Calculations on GaCoSe3 (space group #164) with r2SCAN+rVV10 yield an atomic volume of 20.4 Å³/atom.
Calculations on WNiCu2S6 (space group #4) with r2SCAN+rVV10 yield an atomic volume of 17.3 Å³/atom.
With r2SCAN+rVV10, we obtain for Ga2Ni3Sb4 (space group #14) an atomic volume of 18.7 Å³/atom.
With r2SCAN meta-GGA, we obtain for FeAlSi (space group Fdd2) an atomic volume of 12.1 Å³/atom.
With r2SCAN+rVV10, we obtain for ZrRh2S5 (space group #2) an atomic volume of 19.2 Å³/atom.
Calculations on lithium manganese oxide (LiMn2O4) (space group #76) with r2SCAN+U yield an atomic volume of 10.1 Å³/atom. When LiMn2O4 (Fd-3m) is measured, the volume is 10.02 Å³/atom (diffraction).
Calculations on Be3Te8SeO16F12 (space group #6) with HSE06+D3 yield an atomic volume of 14.2 Å³/atom.
Calculations on KBaMnFeVO9P (space group #12) with r2SCAN+U yield an atomic volume of 15.1 Å³/atom.
Calculations on ZnRhYSi (space group #141) with r2SCAN meta-GGA yield an atomic volume of 17.8 Å³/atom.
Calculations on U3N5 (space group #14) with r2SCAN meta-GGA yield an atomic volume of 14.2 Å³/atom.
Calculations on AlScP2 (space group #129) with r2SCAN+rVV10 yield an atomic volume of 19.9 Å³/atom.
Calculations on NiGe4 (space group #166) with r2SCAN meta-GGA yield an atomic volume of 18.8 Å³/atom.
Calculations on Ga2Ge3N4 (space group P-1) with r2SCAN meta-GGA yield an atomic volume of 13.8 Å³/atom.
With r2SCAN+rVV10, we obtain for Gd2SnO4 (space group C2/c) an atomic volume of 15.7 Å³/atom.
With r2SCAN meta-GGA, we obtain for ZrGdO4 (space group #2) an atomic volume of 12.6 Å³/atom.
Calculations on Mn6VNb2 (space group #1) with r2SCAN meta-GGA yield an atomic volume of 14.3 Å³/atom.
With r2SCAN+rVV10, we obtain for Rh5As4P (space group Pnma) an atomic volume of 15.2 Å³/atom.
Calculations on AuAgO2H2 (space group #1) with r2SCAN+rVV10 yield an atomic volume of 11.5 Å³/atom.
With r2SCAN meta-GGA, we obtain for germania (GeO2) (space group #122) an atomic volume of 16.0 Å³/atom. In experiments on GeO2 (P42/mnm), the volume is 9.26 Å³/atom (diffraction).
With r2SCAN meta-GGA, we obtain for NiSi3 (space group #166) an atomic volume of 14.2 Å³/atom.
Calculations on SnCoNiO5 (space group #9) with r2SCAN+U+rVV10 yield an atomic volume of 10.4 Å³/atom.
With r2SCAN meta-GGA, we obtain for Cu2Si5 (space group #166) (ISPIN = 1) an atomic volume of 17.5 Å³/atom.
With r2SCAN+rVV10, we obtain for (NH4)4P4O12 (space group Cmce) an atomic volume of 9.6 Å³/atom. In experiments on (NH4)4P4O12 (Cmce), the volume is 9.91 Å³/atom (diffraction).
With r2SCAN meta-GGA, we obtain for ZrZnBa2S5 (space group #26) an atomic volume of 26.7 Å³/atom.
With r2SCAN meta-GGA, we obtain for Y2CoTi2N5 (space group C2/m) an atomic volume of 11.3 Å³/atom.
Calculations on Ba2Sc2Se5 (space group Pnna) with r2SCAN meta-GGA yield an atomic volume of 28.9 Å³/atom.
With r2SCAN meta-GGA, we obtain for BaCr2SnS5 (space group I4/mmm) an atomic volume of 26.9 Å³/atom.
Calculations on Mn2Co2Si3PN8 (space group #81) with r2SCAN meta-GGA yield an atomic volume of 10.2 Å³/atom.
Calculations on W26Ge (space group #229) with r2SCAN meta-GGA yield an atomic volume of 15.9 Å³/atom.
Calculations on cesium monosilicide (CsSi) (space group #142) with SCAN yield an atomic volume of 37.5 Å³/atom. In the lab, CsSi (P-43n) shows a volume of 38.53 Å³/atom (293 K, diffraction).
With r2SCAN meta-GGA, we obtain for silver orthovanadate (Ag3VO4) (space group #62) (ISPIN = 1) an atomic volume of 15.1 Å³/atom. When Ag3VO4 (C2/c) is measured, the volume is 14.55 Å³/atom (153 K, diffraction).
Calculations on Pt3BiO4 (space group #223) with r2SCAN meta-GGA yield an atomic volume of 13.1 Å³/atom.